formula  space group  system  experiment  method  remark  result
rubidium tetrafluoroaluminate (RbAlF₄)  Pmmn  temperature: 300  -  Boltzmann equation in the hybrid HSE06  -  average lattice thermal conductivity at 300 K from the Boltzmann transport equation (HSE06) 2.79 W/m·K; lowest principal lattice thermal conductivity (LTC) at 300 K from an HSE06 phonon BTE calculation 0.82 W/m·K; HSE06 Boltzmann-transport lattice thermal conductivity anisotropy (highest/lowest direction) at 300 K 4.63; average phonon broadening relative to mode frequency at 300 K from the BTE with the HSE06 hybrid functional 6.13 %; coherence fraction κ_C/κ_L at 300 K (HSE06, BTE) 21.76 %
α-germanium monosulfide  -  -  volume 20.48 Å³/atom (diffraction)  r2SCAN+D4  -  atomic volume 21.3 A^3/atom
MgIn₂GeN₄  Pmn2₁  temperature: 300  -  r2SCAN+rVV10  -  κ_L along c at 300 K (r2SCAN-BTE) 44.24 W/m·K
Hg3SeS2  Cc  temperature: 300  -  Boltzmann equation in the hybrid HSE06  k-mesh untested  average lattice thermal conductivity at 300 K from the Boltzmann transport equation (HSE06) 0.83 W/m·K; lowest principal lattice thermal conductivity (LTC) at 300 K from an HSE06 phonon BTE calculation 0.76 W/m·K; HSE06 Boltzmann-transport lattice thermal conductivity anisotropy (highest/lowest direction) at 300 K 1.22
(101)-oriented Sc₅HfN₅ surface  C2/m  -  -  DFT (r2SCAN)  -  surface energy per unit area 1.43 J/m2
(011)-oriented Al₁₇O₂₁N₃ surface  P1  -  -  DFT (r2SCAN)  -  surface energy per unit area 1.75 J/m2
MgZn2-type KAu₂  -  -  -  DFT (r2SCAN)  -  magnetization M 0.00 Bohr magnetons per atom
TaNiB  Cmcm  -  -  r2SCAN, with independent particles  -  optical constant k of the film at 365 nm 2.96; refractive index n of the film at 365 nm 3.18
α-bismuth niobate  -  -  BiNbO4 (P-1): band gap 3.36 eV (powder, diffuse reflectance); BiNbO4 (phase not stated): density 7.297 g/cm³ (from XRD lattice parameters)  HSE06+D3  -  theoretical minimum direct band gap 4.45 eV; theoretical density 7.51 g cm⁻³; formation energy ΔE_cp relative to the most competing phases -39 meV/atom
Nd₃GdAl₄O₁₂  Pm  -  -  hybrid DFT (HSE06)  without scattering by spins  phonon thermal conductivity along a at 300 K from the BTE with HSE06 force constants 7.30 W/m·K; BTE-calculated LTC along the b axis at 300 K using HSE06 6.27 W/m·K; c-axis κ_l at T = 300 K obtained by solving the BTE at the HSE06 level 7.90 W/m·K; average lattice thermal conductivity without isotope scattering at 300 K from the Boltzmann transport equation using HSE06 7.19 W/m·K; highest principal lattice thermal conductivity at 300 K from the Peierls–Boltzmann equation with the HSE06 hybrid functional 7.90 W/m·K
ZrHg  P4/mmm  -  -  r2SCAN, for the best-conducting or the mean polarisation  above a zero of ε1 at 1.86 eV that is too damped to count  lowest plasmon energy (best-conducting or mean polarization) 13.71 eV
Mg4GeSi  R-3m  -  -  r2SCAN+rVV10  -  modulus of rigidity (G) 51 GPa; modulus of elasticity 118 GPa